Simulation summary

Calculations on InGaSb2O8 (P-1) with DFT-HSE06 yield a volume of 11.5 Å³/atom.

With MACE-MPA-0 (machine-learned potential), we obtain for rhombohedral Sr2CuZn intermetallic (R3m, rhombohedral) a stiffness matrix element C44 of 8.27 GPa, a ν_H of 0.273, a polycrystalline longitudinal elastic wave velocity v_l of 3.025 km/s, a transverse wave speed c_T in a polycrystalline solid of 1.690 km/s and an elastic-constant Debye temperature T_D of 173.7 K.

Calculations on Pd7Ag (Fm-3m) with EAM (force field) yield a lowest zone-center optical phonon frequency (negative if imaginary) of 81.17 cm^-1.

With r²SCAN+rVV10, we obtain for monoclinic Cu2 S3 Si1 Te1 Zn1 (Cm, monoclinic) an electron band mass of 0.23 m₀.

Calculations on CdSiN2 (I-42d) (-2.4% biaxial strain in the (001) plane) with DFT-r2SCAN yield a lowest zone-center optical phonon frequency (negative if imaginary) of 130.9 cm^-1, an average high-frequency dielectric constant of 5.282, a static refractive index n(0) averaged over directions of 2.298 and a birefringence n_∥ − n_⊥ relative to the optic axis of -0.060.

Calculations on monoclinic indium gallium aluminum nitride (In2GaAlN4) (Pm, monoclinic) with GW (G0W0@HSE06) yield a computed smallest valence-to-conduction band gap at the same k-point of 1.953 eV.

With r²SCAN+D3(BJ), we obtain for MgCd3S2Se2 (Fmm2) a computed smallest valence-to-conduction band gap at the same k-point of 1.792 eV.

With AM05, we obtain for L12 CrPt3 (Pm-3m, cubic) (+2.25% biaxial strain in the (110) plane) a volume of 14.7 Å³/atom. Measurements on unstrained CrPt3 (Pm-3m) find a volume of 14.52 Å³/atom (diffraction).

With r²SCAN+SOC, we obtain for monoclinic ordered Hg0.5Zn0.5Se (Cm, monoclinic) an electron band mass of 0.04 m₀.

With DFT-HSE06, we obtain for tetragonal Sc2IrPd intermetallic (P4/mmm, tetragonal) an elastic-constant Debye temperature T_D of 326.4 K.

Calculations on Al3GaP2AsSb (Pmm2) with DFT-HSE06 yield a heat of formation of -0.50 eV/atom.

With DFT-r2SCAN, we obtain for monoclinic sodium actinium lutetium selenide (Na2AcLuSe4) (P2/m, monoclinic) a m_h* (harmonic average over directions) of 0.559 m₀.

With LC-ωPBE, we obtain for tetragonal aluminum antimonide (AlSb) (P42/mnm, tetragonal) (-1.5% uniaxial strain along [110]) a computed smallest valence-to-conduction band gap at the same k-point of 5.264 eV, an E(ε) − E(0) of 1.773 meV per atom and an axial stress under uniaxial loading (tensile positive) of -0.870 GPa. Experimentally, unstrained AlSb (F-43m) has a smallest direct gap of 2.22 eV (300 K, optical).

With DFT-PBEsol, we obtain for tetragonal MoPd6Al intermetallic (P4/mmm, tetragonal) a volume of 14.4 Å³/atom.

Calculations on RbHgInF6 (P312) (on the lattice of RbHgScF6) with DFT-HSE06 yield a computed smallest valence-to-conduction band gap at the same k-point of 5.038 eV.

Calculations on BaPdSnSi2 (I4mm) with WC+SOC yield an average DOS within approximately ±0.2 eV of the Fermi level of 0.361 states/eV per atom.

Calculations on monoclinic TiPt intermetallic (P21/m, monoclinic) with MACE-MPA-0 (machine-learned potential) (remark: doubtful) yield a heat of formation of -0.93 eV/atom.

Calculations on tetragonal calcium platinum manganese silicide (CaPtMnSi2) (I-4m2, tetragonal) with optB88-vdW yield a heat of formation of -0.68 eV/atom.

With DFT-r2SCAN, we obtain for tetragonal V3Cr intermetallic (P4/mmm, tetragonal) (remark: without LO-TO splitting) a top zone-centre optical mode of 299 cm^-1.

With PBEsol+SOC, we obtain for B1 InSe an average DOS within approximately ±0.2 eV of the Fermi level of 0.486 states/eV per atom and an avg. Fermi velocity v_F of 8.719 10⁵ m/s.

Calculations on tetragonal Ca1 Ge1 N1 (P4/nmm, tetragonal) with DFT-r2SCAN yield a basal-plane resistivity due to electron-phonon scattering at room temperature of 15.03 micro-ohm cm, a ρ_c (phonon-limited, 300 K) of 221.2 micro-ohm cm, a λ_ep of 0.596 and an electronic MFP λ_e (T = 300 K) of 8.588 nm.

Calculations on orthorhombic Al1 As2 In3 Sb2 (Fmm2, orthorhombic) with DFT-r2SCAN yield a unit-cell parameter a of 8.784 Å, a lattice constant b of 8.833 Å, a cell length c of 12.45 Å, a volumetric mass density of 5.257 g/cm3 and a mean nearest-neighbor separation of 2.607 Å.

With PET-OMAD-S (machine-learned potential), we obtain for D019 Zr3Al a heat of formation of -0.29 eV/atom.

With DFT-HSE06, we obtain for tetragonal At2 Cs1 Fr1 (P4/mmm, tetragonal) a computed smallest valence-to-conduction band gap at the same k-point of 3.575 eV.